- NiAlO(AsO4) (space group P-1, #2): r2SCAN+U mean atomic volume 10.4 Å³/atom
- cubic silicon nitride: HSE06 hybrid DFT mean atomic volume 8.2 Å³/atom [experimental value: Si3N4 (P63/m): volume 10.39 Å³/atom (150 K, diffraction)]